- EuAgTeF [P4/nmm]: PBEsol enthalpy of formation -1.89 eV/atom
- MgSn2O3 [Pmm2]: HSE06 calculated band gap Eg 0.89 eV
- Sr3BPO3 [P63/mmc]: r2SCAN unit-cell edge length a 5.262 Å, lattice constant c 12.74 Å, crystal density 3.833 g cm⁻³, ⟨dNN⟩ 2.047 Å, average distance between Sr and its 3 nearest neighbours 2.560 Å; vs measured: a = 5.259, c = 12.706 Å (diffraction)
- ZrIr7 [Fm-3m]: MACE-MPA-0 (machine-learned potential) atomic volume 15.1 Å³ per atom
- B19 WIr, under biaxial strain of +1.5% in the (100) plane: r2SCAN (remark: without LO-TO splitting) maximum zone-center phonon frequency (no LO-TO splitting) 180 cm^-1
- ScHgZnAl [F-43m]: PBEsol+SOC (remark: without LO-TO splitting) maximum zone-center phonon frequency (no LO-TO splitting) 198 cm^-1
- CaCuPtSi2 [I-4m2]: LDA DOS within ~0.2 eV of EF 0.452 states/eV per atom
- AlGaSSe2 [Cc]: PBEsol static k value 7.9